Simulation summary

Calculations on ordered Sn₀.₂₅Ge₀.₁₂₅Si₀.₆₂₅ (space group Ima2) with HSE06 yield a density of 3.929 g/cm³, a mean distance to the nearest neighbour of 2.434 Å, a lattice constant a of 8.134 Å, a lattice constant b of 8.146 Å and a lattice constant c of 11.49 Å.
Calculations on anticotunnite dilithium oxide (+1.5% uniaxial deformation along [001]) with HSE06 yield a lattice constant a of 5.030 Å, a lattice constant b of 3.080 Å, a lattice constant c of 5.901 Å, a density of 2.171 g/cm³, a mean distance to the nearest neighbour of 1.948 Å and a shortest distance from O to its first shell of neighbours of 1.948 Å. As measured, unstrained Li2O (Fm-3m) has a density of 2.013 g/cm³ (given as specific gravity).
Calculations on C₁₆H₁₂Se₂ (space group P2₁/c) with HSE06+D3 yield a volume of 11 Å³/atom.
With LDA, we obtain for W2VO6 (space group P42/mnm) a density of states within about 0.4 eV of the Fermi level of 0.485 states/eV per atom, a spin polarisation near the Fermi level of 32.18 % and a largest spin moment on one atom of 1.427 μB.
With SOGGA, we obtain for BeHg₄Se₅ (space group I4̄) (under biaxial strain of +0.8% in the (100) plane) a volume of 26 Å³/atom.
Calculations on HfS₆VZr (space group R3) with rVV10 yield a lattice constant a of 6.189 Å, a lattice constant c of 17.28 Å, a density of 4.460 g/cm³ and a mean distance to the nearest neighbour of 2.465 Å.
With HSEsol, we obtain for ordered Hf₀.₅Zr₀.₅TiVRu (space group P4̄m2) a magnetic moment of 0.0 μB/atom.
With BLYP, we obtain for LaO₆Sr₂Ta (space group R3̄) a calculated smallest direct gap of 3.953 eV.
With MACE-MPA-0 (machine-learned potential), we obtain for CrPt₇ (space group I4/mmm) a volume of 15 Å³/atom.
With r²SCANh, we obtain for ordered AlP₀.₁₂₅As₀.₆₂₅Sb₀.₂₅ (space group R3m) a calculated band gap of 1.2 eV.
Calculations on ordered Fe₂Ga₀.₅Al₂.₅ (space group P4/mmm) (FM ordering) with LDA yield a density of states within about 0.4 eV of the Fermi level of 0.846 states/eV per atom, a spin polarisation near the Fermi level of -32.43 % and a largest spin moment on one atom of 0.707 μB.
With r2SCAN, we obtain for BaIn₆Zn (space group P4/mmm) a density of states within about 0.2 eV of the Fermi level of 0.290 states/eV per atom.
Calculations on Fe₃Ni₄Pt (space group C2/m) (-4.5% biaxial strain parallel to (010), zero out-of-plane strain) with PBEsol yield a magnetic moment of 1.3 μB/atom.
Calculations on F₉GaSc₂ (space group P3̄m1) (-3.6% uniaxial deformation along [0001]) with PBEsol (remark: doubtful) yield a hole mass (harmonic mean over directions) of 3.092 m_e.
Calculations on AgPd₈ (space group I4/mmm) with r2SCAN yield a lattice constant a of 8.338 Å, a lattice constant c of 3.940 Å, a density of 11.63 g/cm³, a mean distance to the nearest neighbour of 2.771 Å, a shortest distance from Pd to its first shell of neighbours of 2.767 Å and a longest distance from Pd to its first shell of neighbours of 2.791 Å.
Calculations on K₂Te₅ (space group C2/m) with LDA (remark: doubtful: it includes the strain energy of another functional's geometry) yield a formation energy of -0.5 eV/atom.
Calculations on AuC₂U (space group P4/nmm) with HSE06 (remark: doubtful) yield a volume of 16 Å³/atom.
With r2SCAN, we obtain for Ni₃Pt₅ (space group R3̄m) a volume of 14 Å³/atom.
Calculations on Gd₂NiO₅Sr (space group Immm) with PBEsol+DMFT yield a largest lasting moment of a d shell in the paramagnet of 1.826 μB and a largest instantaneous moment of a d shell of 1.881 μB.
With RS-DDH, we obtain for Cu₂LuO₂ScSe₂ (space group P4mm) an onset of strong absorption (10 per μm) of 2.658 eV, a reflectance at 589 nm of 26.97 %, a refractive index at 589 nm of 3.161, an extinction coefficient at 589 nm of 0.035, a refractive index at 193 nm of 2.842 and an extinction coefficient at 193 nm of 1.867.
With r2SCAN, we obtain for Ga₂IrNb₅ (space group I4/mmm) a bulk modulus of 190 GPa.
Calculations on CaIrMg₂ (space group Cmcm) (+1% biaxial strain parallel to (001), zero out-of-plane strain) with LDA yield a density of states within about 0.2 eV of the Fermi level of 0.408 states/eV per atom.
With r2SCAN, we obtain for AlMgNi₂ (space group P4/mmm) a bulk modulus of 124 GPa.
Calculations on Pb2NbIrO6 (space group Fm-3m) with HSEsol yield a calculated band gap of 1.9 eV.
With PBEsol+DMFT, we obtain for O₆Sr₂TiW (space group C2/m) (-2.4% strain along the [100] axis, no transverse cell relaxation) a largest lasting moment of a d shell in the paramagnet of 0.087 μB, a largest instantaneous moment of a d shell of 1.302 μB and a mass enhancement of the quasiparticles of 1.055.
With AM05, we obtain for H₄MgNa₂ (space group I4/mmm) (remark: doubtful) an electron effective mass of 0.45 m_e.
With GFN1-xTB (tight binding), we obtain for Zr3Se (space group Cmcm) a density of states within about 0.2 eV of the Fermi level of 3.001 states/eV per atom.
With PBEsol, we obtain for IrNi3Ge2 (space group P3m1) a volume of 12 Å³/atom.
Calculations on VPtS3Se (space group P3m1) (spins ferromagnetic) with LDA yield a magnetic moment of 0.2 μB/atom.
Calculations on bismuth chromite (space group R3c) with r2SCAN (remark: not the ground state) yield a calculated band gap of 1.6 eV. In experiments on BiCrO3 (monoclinic distorted perovskite, C2/c), the band gap is 1.4 eV (powder, soft X-ray emission and absorption).
Calculations on ordered Cs₂Mg₀.₅Cd₀.₅Sn (space group C2/m) (C2/m ordering, 33% unlike pairs) with TM (remark: doubtful: it includes the strain energy of another functional's geometry) yield an energy relative to the C2/m order with 100% unlike pairs of 0.474 meV/atom.
With PBEsol, we obtain for AsNbV₂ (space group Cmcm) (in the NbV₂P lattice) a density of states within about 0.2 eV of the Fermi level of 0.666 states/eV per atom.